Calculated properties

DFT-r2SCAN gives Ga3Al4N3As4 (Imm2) a longest distance from Al to its first shell of neighbours of 2.381 Å. MACE-MPA-0 (machine-learned potential) predicts that Fe2Ni9As (P4/mmm) has a formation energy of -0.1 eV per atom. DFT-r2SCAN predicts that Co5CuIn6 (Cmmm) (remark: doubtful) has a lowest optical phonon at the zone centre (negative if imaginary) of 64.72 cm⁻¹. DFT-r2SCAN gives LaMnGe (P4/nmm) (+1% uniaxial strain along [001]) (remark: doubtful: it relaxed to a cell whose proportions differ from the given one's by over 8%) a volume of 23 Å³ per atom. OFR2 gives rhombohedral Y3C2 (yttrium carbide) (R-3m, #166) a volume of 21 Å³ per atom. PET-MAD-S 1.6 (machine-learned potential) predicts that InSb (Pmna) (+1.5% uniaxial strain along [001]) has an energy relative to the unstrained cell of 1.075 meV/atom and a uniaxial stress, positive in tension of 0.830 GPa. BEEF-vdW predicts that orthorhombic TiTaMo5 intermetallic (Fmm2, #42) has a formation energy of -0.1 eV per atom. PBEsol+SOC predicts that hexagonal TaFeAs (tantalum iron arsenide) (P-62m, #189) has a density of states within about 0.2 eV of the Fermi level of 0.725 states/eV per atom, a largest spin moment on one atom of 0.461 μB and a largest orbital moment on one atom, in size of 0.037 μB. optB88-vdW gives triclinic C6H2B2Cl2S4 (P-1, #2) (at 2 GPa) a theoretical band gap of 3.1 eV. mBJ gives orthorhombic Cu2CoI4 (copper cobalt iodide) (Fmm2, #42) a largest spin moment on one atom of 2.537 μB and a median energy of the optical transitions of 6.716 eV. r²SCAN+D3(BJ) predicts that cinnabar-type HgSe (at 0.5 GPa) has a volume of 26 Å³ per atom. As measured, HgSe (F-43m) at ambient pressure has a volume of 27.98 Å³/atom (diffraction). HISS predicts that hexagonal MnGa2Al6 intermetallic (P-6, #174) has a theoretical band gap of 0.0 eV.